crystal; symmetry; case; method; remark; result; measured
ordered SrMn2Si0.5Ge1.5; Amm2; -; PBEsol; doubtful: it relaxed to a cell whose proportions differ from the given one's by over 8%; "N(E) within ~0.4 eV of E_F 0.592 states/eV per atom; degree of spin polarisation around E_F -31.00 %; Hill-averaged shear modulus G_H 56.53 GPa; Young's modulus (Voigt–Reuss–Hill average) 136.8 GPa; maximum phonon frequency at Γ (simulation cell) 358.9 cm-1; maximum spin magnetic moment on a single atom 2.119 μ_B"; -
lithium lanthanum iron oxide LiLa2FeO6; R-3; substitutional Ru on the Li site (Ru_Li), 1 in 4; HSE03; "not the ground state; doubtful"; theoretical largest E_g near the Fermi energy 1.878 eV; -
silver gold vanadium sulfide Ag2AuVS4; I-42m; (100) slab, 13.8 Å film; PBEsol; -; E_vac − E_CBM 5.68 eV; -
ordered BeCl1.5I0.5; Cm; substitutional Ga on the Be site (Ga_Be), 1 in 12; HSE06+D3(BJ); doubtful: it includes the strain energy of another functional's geometry; energy of substitution 2.27 eV; -
Mg2LaZn3; P6/mmm; Cd substituting for Mg, 1 in 12; r2SCAN+SOC; doubtful: it includes the strain energy of another functional's geometry; energy of substitution -0.14 eV; -
vanadium gallium carbide V6Ga2C; -; (101) slab, about 9 Å thick (on the ordered crystal's own axes), with Ta for the outermost V; r2SCAN; -; work function φ 3.99 eV; -
Y2Pt6P; R-3m; -; HSE06; -; N(E) within ~0.2 eV of E_F 0.275 states/eV per atom; -
Ge2 Rh5 Si1; Pmc2_1; -; MACE-MPA-0 (machine-learned potential); -; E_form -0.57 eV per atom; -
V-In compound V2In; I4/mmm; (100) slab, 4.7 Å film; HSE12s; -; N(E) within ~0.2 eV of E_F 0.661 states/eV per atom; -
Ti-Cr compound TiCr2; -; (10-10) slab, about 8 Å thick, with Fe for the outermost Cr; LDA; -; "N(E) within ~0.2 eV of E_F 1.221 states/eV per atom; maximum spin magnetic moment on a single atom 0.000 μ_B"; -
Ta-Ru-Rh compound Ta6Ru5Rh; C2/m; (110) slab, 8.1 Å film; PET-OMAD-S (machine-learned potential); -; surface energy γ 3.05 J/m2; -
calcium tin fluoride CaSnF6; Fm-3m; (001) slab, 12.7 Å film; HSE06; -; "mean NN distance 2.001 angstrom; z_max − z_min of the slab's atomic positions 12.42 angstrom; minimum distance between any two atoms 1.910 angstrom"; -
cobalt silicide Co3Si2; P-3m1; -; LDA; -; N(E) within ~0.2 eV of E_F 0.391 states/eV per atom; -
scandium indium bismuth oxide Sc4InBiO; P2_1/m; substitutional Mo on the Sc site (Mo_Sc) (site 1 of 3), 1 in 16; HSE06; doubtful: it includes the strain energy of another functional's geometry; energy of substitution 2.36 eV; -
RbAg3Te2; C2/m; (110) surface, 8.7 Å film; r2SCAN; -; surface energy γ 0.27 J/m2; -
copper tin telluride Cu2SnTe3; Cm; substitutional I on the Te site (I_Te) (next to 3 Cu and 1 Sn), 1 in 15; mBEEF; -; N(E) within ~0.4 eV of E_F 0.252 states/eV per atom; -
Ba-Pd-Ga compound BaPdGa; P6_3/mmc; neutral O in an interstitial position (O_i), 24-atom cell; r2SCAN; -; maximum host-atom displacement 0.184 angstrom; -
rhombohedral chromic iodide; -; 2D form, 2 layers; HISS; -; maximum spin magnetic moment on a single atom 3.372 μ_B; -
KTaO3; Pm-3m; neutral O interstitial, 40-atom cell; mBJ; -; "theoretical largest E_g near the Fermi energy 3.150 eV; theoretical highest occupied to lowest unoccupied eigenvalue gap 3.150 eV"; undoped KTaO3 (Pm-3m): band gap = 3.5 eV (powder, diffuse reflectance)
hafnium tin sulfide HfSn2S6; C2/m; -; HSE06@PBE; -; theoretical E_g^dir 1.984 eV; -
orthorhombic iron disilicide; -; substitutional S on the Si site (S_Si) (site 2 of 2), 1 in 16; PBEsol+DMFT; -; "largest persistent d-electron local moment in the paramagnet 0.297 μ_B; maximum short-time (τ = 0) d-shell moment 1.593 μ_B"; -
Hf-Nb-Mn compound HfNbMn2; P4/mmm; (110) slab, 6.5 Å film; LDA; -; "N(E) within ~0.2 eV of E_F 1.224 states/eV per atom; degree of spin polarisation around E_F -37.71 %; maximum spin magnetic moment on a single atom 1.539 μ_B"; -
ScRuIn; P-62m; (10-10) surface, 17.5 Å film; LDA; doubtful: it includes the strain energy of another functional's geometry; surface energy γ 1.69 J/m2; -
calcium tin bromide CaSn2Br6; C2/m; -; HSE06; -; "theoretical largest E_g near the Fermi energy 3.142 eV; theoretical highest occupied to lowest unoccupied eigenvalue gap 3.142 eV"; -
Mg2C3 (dimagnesium tricarbide); C2/m; (100) slab, 9.3 Å film; mBEEF; -; surface energy γ 1.65 J/m2; -
Ti-Rh-Pt-Zn compound TiRhPtZn; I-4m2; (100) slab, 4.0 Å film; HSE06; -; N(E) within ~0.2 eV of E_F 0.521 states/eV per atom; -
Pt2Zn3Sn2; P63/mmc; Al substituting for Zn (9-fold site), 1 in 18; PET-OMat-S (machine-learned potential); -; energy of substitution -0.49 eV; -
Ca-Y-Sn compound CaYSn2; P4/mmm; substitutional As on the Sn site (As_Sn), 1 in 16; r2SCAN; -; "cell parameter a 3.529 angstrom; lattice parameter c 8.727 angstrom; average distance from the dopant site to its 12 nearest neighbors 3.369 angstrom; volumetric strain based on volume per atom -0.477 %"; -
CsRb3Ca2H8; Amm2; -; HSE06; -; mean atomic volume 22.0 Å^3/atom; -
Cl1 F5 Pb2; I4mm; -; PBEsol; -; average electron effective mass 0.45 m_e; -
Ti-Pd compound Ti3Pd4; R-3; -; HISS; -; N(E) within ~0.4 eV of E_F 0.511 states/eV per atom; -
Sc-Hf-Al-Ga compound Sc3Hf9Al22Ga2; P1; far pair; HSE06; doubtful: it includes the strain energy of another functional's geometry; pair interaction energy (negative = attractive) -0.068 eV; -